Calculated properties

crystal, symmetry, experimental value, theory, formation enthalpy [eV atom⁻¹]
CsCl-type MgY, -, formation enthalpy = -25.3 kJ/mol (by calorimetry), DFT (PBEsol), -0.10
MoN2Ti, P-3m1, -, PET-MAD-S 1.6 (machine-learned potential), -1.15